[vdW-DF-C09] B1 aluminum nitride, -1% equibiaxial strain in (111): average volume per atom = 8 Å3/atom; vs measured: unstrained AlN (P63mc): volume 10.43 Å³/atom (diffraction)
[PET-OMAD-S (machine-learned potential)] rhombohedral GeSe [R3m]: bulk modulus B = 40 GPa; vs measured: GeSe (Pnma): bulk modulus 37.9 GPa
[GGA-PBEsol] anatase (titanium dioxide), +0.75% uniaxial strain parallel to [100]: total energy per atom referenced to zero strain = 0.443 meV atom⁻¹, applied uniaxial stress (σ > 0 for tension) = 1.754 GPa
[GGA-PBEsol] BaAl2Sn2 [I4/mmm]: bulk modulus B = 44 GPa
[GGA-PBEsol] BaSc2O2 [I4/mmm]: ΔE_f = -2.3 eV per atom
[SevenNet-l3i5 (machine-learned potential)] Sn₂Bi₂S₅ [Cm]: highest Γ-point phonon frequency of the simulation cell = 243.8 1/cm
[HSE06 hybrid DFT] SrCaAuSb [F-43m]: ΔE_f = -1.0 eV per atom
[r2SCAN0+SOC] Y2LuAlO6 [R-3], +1% biaxial strain in the (10-10) plane: computed direct band gap = 7.009 eV
[r2SCAN+D3(BJ)-ATM] MgCd₂S₃ [P-3m1]: min. optical phonon freq. at Γ (imag. as negative) = 80.10 1/cm, one-third of the trace of the high-frequency dielectric tensor = 6.652, polarization-averaged long-wavelength refractive index = 2.579, Δn (n_e − n_o) = -0.008
[SOGGA] HfZr2O [Cmmm]: computed energy gap = 0.0 eV
[r2SCAN+rVV10] PtPbS₂Se [C2/m], in the PtGeS₂Se lattice (remark: doubtful: a control may not isolate what it is meant to, or may not be quite as described): min. optical phonon freq. at Γ (imag. as negative) = 18.02 1/cm
[LAK] Cd₂Sn₂PSb₃ [C2] (remark: doubtful: the gap is so narrow that the bands may be inverted): CBM effective mass = 0.03 m₀
[DFT-LDA] zircon-type ScVO4 [I41/amd] (remark: doubtful: it includes the strain energy of another functional's geometry): ΔE_f = -3.3 eV per atom
[sX-LDA] CsNaMg₂Sb₂ [P-3m1], in the CsNaCd₂Sb₂ lattice: computed direct band gap = 1.418 eV
[GGA-PBEsol] GaAl3N3P [Amm2]: ΔE_f = -0.8 eV per atom
[GGA-PBEsol] MgNi₂Cu₃ [P6/mmm]: average volume per atom = 13 Å3/atom
[HSE06 hybrid DFT] PtTa₂S₃Se₃ [P3m1]: computed energy gap = 0.0 eV
[HSE06 hybrid DFT] monoclinic zirconium molybdate [C2/c], -2.4% uniaxial strain parallel to [010]: computed energy gap = 4.4 eV
[r2SCAN meta-GGA] calcium trisulfide [Aea2], -0.75% equibiaxial strain in (001): min. optical phonon freq. at Γ (imag. as negative) = -34.12 1/cm
[GGA-PBEsol] BaPdInZn₂ [I4mm], in the BaPdInSn₂ lattice: electronic DOS in a window of about ±0.2 eV centered on the Fermi energy = 0.717 states/eV per atom, unscreened plasma energy averaged over polarisation directions = 3.931 eV, ħω_p,ab = 4.202 eV, Drude plasma frequency for light polarized along c = 3.324 eV, directionally averaged resistivity–mean free path product = 16.94 10⁻¹⁶ Ω m², (ρλ)_ab = 14.28 10⁻¹⁶ Ω m²
[r2SCAN+SOC] TiTa₃C₂P₂ [P3m1]: average volume per atom = 13 Å3/atom
[OFR2] YRhC₂ [Amm2], +1% uniaxial strain parallel to [010]: electronic DOS in a window of about ±0.2 eV centered on the Fermi energy = 0.203 states/eV per atom, total energy per atom referenced to zero strain = 0.803 meV atom⁻¹, applied uniaxial stress (σ > 0 for tension) = 2.083 GPa
[r2SCAN meta-GGA] TiMoSi2C4 [P3m1], at 4 GPa: relative volume change = -1.858 %
[r2SCAN+D3(BJ)-ATM] Zn₃CdO₂Se₂ [C2] (remark: doubtful: it includes the strain energy of another functional's geometry): ΔE_f = -1.1 eV per atom